{"compound": "AlCd2LiSe4", "space_group": "I-42m, tetragonal", "method": "r²SCAN+D3(BJ)", "E_f [eV per atom]": -0.99}
{"compound": "Mg3HgO4", "space_group": "Pmmm", "method": "PBEsol", "E_f [eV per atom]": -2.02}
{"compound": "Si5C4Ge", "space_group": "I-4m2", "method": "HSE06", "E_f [eV per atom]": 0.01}
{"compound": "alpha-Pt2Si", "method": "r2SCAN", "E_f [eV per atom]": -0.45, "experiment": "formation enthalpy = -190 kJ/mol (298.15 K, calorimetry)"}
{"compound": "SnS2", "space_group": "I4/mcm, tetragonal", "method": "r²SCAN+SOC", "E_f [eV per atom]": -0.20, "experiment": "SnS2 (berndtite, P-3m1): formation enthalpy = -153.6 kJ/mol, or -0.53049 eV/atom (298 K)"}
{"compound": "ordered GaP0.2As0.8", "space_group": "I-4m2, tetragonal", "method": "TM", "E_f [eV per atom]": -0.31}
{"compound": "PdWSi2", "space_group": "P4/mmm, tetragonal", "method": "r2SCAN", "E_f [eV per atom]": -0.07}
{"compound": "Sr2NbO4", "space_group": "I4/mmm", "method": "r²SCAN+rVV10", "E_f [eV per atom]": -3.10}
{"compound": "Hg2CdMgSe4", "space_group": "Pm, monoclinic", "method": "HSE06", "E_f [eV per atom]": -0.69}
{"compound": "CaMgS2", "space_group": "Cmcm", "method": "HSE06", "remark": "doubtful: it includes the strain energy of another functional's geometry", "E_f [eV per atom]": -1.84}
{"compound": "ScGe2SbSe5", "space_group": "Cm, monoclinic", "method": "LDA", "remark": "doubtful: it includes the strain energy of another functional's geometry", "E_f [eV per atom]": -0.59}
{"compound": "ordered PbS0.4Se0.6", "space_group": "R3m, rhombohedral", "method": "HSE06", "E_f [eV per atom]": -0.42}
{"compound": "ordered InP0.5Sb0.5", "space_group": "Cm, monoclinic", "method": "r2SCAN", "E_f [eV per atom]": -0.27}
{"compound": "ScTiMn4", "space_group": "F-43m", "method": "MS1", "remark": "doubtful", "E_f [eV per atom]": -0.07}
{"compound": "Al4Rh3Cu", "space_group": "Im-3m, cubic", "method": "r²SCAN+rVV10", "remark": "doubtful: it includes the strain energy of another functional's geometry", "E_f [eV per atom]": -0.91}
{"compound": "Fe2NiGa", "space_group": "F-43m", "method": "PBEsol", "E_f [eV per atom]": -0.19}
{"compound": "Mo6Mn4CoPd", "space_group": "I4/mmm", "method": "r2SCAN", "E_f [eV per atom]": 0.32}
{"compound": "Al2B5N6P", "space_group": "R3m, rhombohedral", "method": "r²SCAN+SOC", "E_f [eV per atom]": -0.84}
{"compound": "AgNa3O2", "space_group": "Ibam, orthorhombic", "method": "MACE-MPA-0 (machine-learned potential)", "E_f [eV per atom]": -1.13}
{"compound": "Zn3AuIr2", "space_group": "P4/mmm, tetragonal", "method": "LDA", "E_f [eV per atom]": -0.19}
{"compound": "Mn2PdGe", "space_group": "P4/mmm", "method": "PET-OMat-S (machine-learned potential)", "E_f [eV per atom]": -0.15}
{"compound": "InZnLa4", "space_group": "P4/mmm, tetragonal", "method": "optB88-vdW", "E_f [eV per atom]": -0.27}
{"compound": "In2Se5", "space_group": "I4/m", "method": "MS-PBEl", "E_f [eV per atom]": -0.31}
{"compound": "WNbCSn", "space_group": "P-6m2, hexagonal", "method": "MS-B86bl", "E_f [eV per atom]": -0.12}